HSE06 hybrid DFT predicts that Ag10PtAu (#69) has an atomic volume of 17 Å³ per atom.

GGA-PBEsol gives BaSiTe3 (#12) an atomic volume of 34 Å³ per atom.

When WO3 (P21/c) is measured, the volume is 13.22 Å³/atom (diffraction). SevenNet-l3i5 (machine-learned potential) predicts that cubic WO3 has an atomic volume of 14 Å³ per atom.

r2SCAN+rVV10 predicts that Mg6SO3Se2 (P1) (+1% biaxial strain in the (100) plane) has an atomic volume of 17 Å³ per atom.

HSE06 hybrid DFT predicts that ZrZn5Ga (#123) has an atomic volume of 18 Å³ per atom.

PET-MAD-S 1.6 (machine-learned potential) predicts that Zr2N2Te (#194) (+1% isotropic strain within the (0001) plane) has an atomic volume of 17 Å³ per atom.

HSE06 hybrid DFT gives Au2AgCu (#123) an atomic volume of 16 Å³ per atom.

r2SCAN+SOC predicts that Nb4Ni4SiGe3 (I4mm) has an atomic volume of 14 Å³ per atom.